Calculated properties

Calculations on a substitutional silicon impurity at the germanium site in magnesium germanium nitride (P3m1) (1/9 substitution) with PBE yield a lattice parameter along the a axis of 3.230 Å, a unit cell dimension c of 5.405 Å, an average distance from the dopant site to its nearest neighbor of 1.667 Å and a ΔV_atom/V_atom of -1.156 %. Calculations on Ge3C (P3m1) with LDA yield a lattice parameter along the a axis of 3.554 Å, a unit cell dimension c of 6.072 Å, a ρ_calc of 5.749 g/cc, an average nearest-neighbor distance of 2.108 Å and a minimum atomic pair distance r_min of 1.993 Å. Calculations on B11 ZrAg (P4/nmm) with r²SCAN yield a lattice parameter along the a axis of 3.484 Å and a unit cell dimension c of 6.590 Å. In the lab, it shows a = 3.47 Å (TiCu type (B11)). With PBE, we obtain for pilsenite (Bi4Te3) (R-3m) a lattice parameter along the a axis of 4.509 Å, a unit cell dimension c of 42.93 Å, a ρ_calc of 8.032 g/cc, an average nearest-neighbor distance of 3.130 Å and a minimum atomic pair distance r_min of 3.088 Å. In experiments on Bi4Te3 (R-3m), a = 4.446, c = 41.94 Å (pilsenite, X-ray diffraction) and the density is 8.45 g/cm³ (pilsenite). Calculations on a substitutional chlorine impurity at the selenium site (next to 3 Ta) in TaMoSe4 (P-6m2) (1/16 substitution) with PBE+D3(BJ) yield a lattice parameter along the a axis of 3.340 Å, a unit cell dimension c of 12.70 Å, a mean dopant-site bond length (CN = 3) of 2.560 Å and a ΔV_atom/V_atom of -0.417 %. With r²SCAN, we obtain for LaPd2Ga3 (P6/mmm) a lattice parameter along the a axis of 5.431 Å and a unit cell dimension c of 4.305 Å. In the lab, LaPd2Ga3 (P6/mmm) shows a = 5.444, c = 4.276 Å (diffraction). With r²SCAN, we obtain for Pb3S2Se (P-1) a lattice parameter along the a axis of 4.277 Å, a lattice parameter b of 8.551 Å and a unit cell dimension c of 9.548 Å. Calculations on a substitutional antimony impurity at the germanium site in A15 triniobium germanide (doped with 12.5% antimony) with PBEsol yield a lattice parameter along the a axis of 5.121 Å, a mean dopant-site bond length (CN = 12) of 2.916 Å and a ΔV_atom/V_atom of 1.056 %.